Mg3Zn3TeSe5 (P31m, no. 157), substitutional Sb on the Se site (Sb_Se) (next to 1 Mg and 3 Zn), 20% Sb doping
functional: HSE
calculated energy of the lowest unoccupied state relative to the highest occupied state: 0.000 eV

RuNiCu3 (I4mm, no. 107)
functional: MACE-MPA-0 (machine-learned potential)
volume: 12.2 A^3/atom

Ba2BiTaO6 (Pm, no. 6), neutral H interstitial (H_i), cell size N_atoms = 30
functional: r²SCAN+D3(BJ)-ATM
remark: doubtful: the moment doesn't fit the electron count, so bands are partly filled on this k-mesh
total spin magnetic moment of the cell: 0.668 μB
largest local magnetic moment (spin contribution): 0.183 μB

BeGeAs2 (Cm, no. 8)
functional: GGA-PBE
calculated VBM–CBM gap: 0.00 eV

(010)-oriented gallium orthoniobate surface (Cmmm, no. 65), t_film = 10.0 Å
functional: RPBE
E_vac − E_VBM: 6.97 eV

(111)-oriented Cu3Au-type Cu3Pt surface, t_film = 6.4 Å
functional: MEAM (force field)
γ_surf: 1.39 J m⁻²

Sn3Ge2Si11 (Cm), neutral Sn-on-Si antisite (site 11 of 11), 48-atom cell
functional: GGA-PBE
mean outward NN displacement Δr around the defect: 0.173 angstrom
max. displacement of host atoms: 0.192 angstrom

ordered ZnGa1.5Al0.5O4 (R-3m, no. 166), neutral O vacancy (V_O) (next to 3 Ga and 1 Zn), 28-atom host supercell, chemical potentials taken from the elemental phases
functional: MACE-MPA-0 (machine-learned potential)
defect formation energy: 5.27 eV

niobium metal
functional: r²SCAN
compression modulus: 175 GPa
experiment: bulk modulus 170.2 GPa (298 K, isothermal)

magnesium germanium nitride (R3m, no. 160), neutral N self-interstitial (N_i), cell size N_atoms = 28
functional: PBEsol+D3
total spin magnetic moment of the cell: 1 μB
largest local magnetic moment (spin contribution): 0.143 μB

(010)-oriented Ta3Mo2 surface (Fmmm, no. 69), t_film = 6.9 Å
functional: r²SCAN+rVV10
work function φ: 4.91 eV

cotunnite (lead dichloride)
functional: PET-MAD-S 1.6 (machine-learned potential)
volume: 26.8 A^3/atom
experiment: volume 25.91 Å³/atom (diffraction)

NiPdGeSi (Pm, no. 6)
functional: RPBE
near-Fermi-level density of states (DOS, window half-width ≈ 0.4 eV): 0.337 states/eV per atom
excess enthalpy over a mechanical mixture of Pmc21 Ni2GeSi and Pmc21 Pd2GeSi: 42.83 meV per atom

WCrSe4 (P-6m2, no. 187), substitutional As on the Se site (As_Se) (next to 3 W), 1 out of 16
functional: rev-vdW-DF2
a-axis length: 3.267 angstrom
c lattice constant: 12.64 angstrom
mean dopant-site bond length (CN = 3): 2.535 angstrom
per-atom volume change ΔV/V0: -1.313 %

(110)-oriented CsKMnH6 surface (F-43m, no. 216), t_film = 12.0 Å
functional: GGA-PBE
E_vac − E_VBM: 4.91 eV

Sn2Pb3Ge5 (C2, no. 5)
functional: MACE-MPA-0 (machine-learned potential)
volume: 30.7 A^3/atom

SnGe6C (P3m1, no. 156), substitutional Sb on the Sn site (Sb_Sn), 1 out of 4
functional: GGA-PBEsol
near-Fermi-level density of states (DOS, window half-width ≈ 0.4 eV): 0.134 states/eV per atom

α-magnesium dichloride (R-3m, no. 166), atomically thin sheet, N = 2 layers
functional: revPBE+D3(BJ)
calculated Eg (direct): 6.144 eV
experiment: bulk MgCl2 (R-3m): band gap 9.2 eV

ordered In0.75Ga0.25P0.5As0.5 (Pmm2, no. 25), neutral As vacancy (V_As) (next to 4 In), 32-atom host supercell, chemical potentials taken from the elemental phases
functional: GGA-PBE
remark: doubtful: it includes the strain energy of another functional's geometry
defect formation energy: 1.75 eV

IrCu (P-6m2), neutral Ir vacancy, 36-atom cell, Ir-rich
functional: PET-MAD-S 1.6 (machine-learned potential)
defect formation energy: 1.66 eV

Sr3Ti2RuO9 (P-3m1, no. 164)
functional: GGA-PBE
calculated VBM–CBM gap: 0.00 eV

InGaAl2O6 (Cm)
functional: SevenNet-0 (machine-learned potential)
transverse elastic wave velocity in the polycrystal: 3.399 km/s
θD from elastic constants: 507.7 K

ordered Hf0.5Ti0.5SSe (Pm, no. 6), neutral Se-on-S antisite (Se_S) (next to 2 Hf and 1 Ti), 24-atom host supercell, chemical potentials taken from the elemental phases
functional: r²SCAN+D3(BJ)
defect formation energy: 0.51 eV

ordered W0.5Mo0.5S1.75Se0.25 (Cm, no. 8)
functional: HSEsol
calculated largest gap near EF: 1.274 eV
calculated energy of the lowest unoccupied state relative to the highest occupied state: 1.274 eV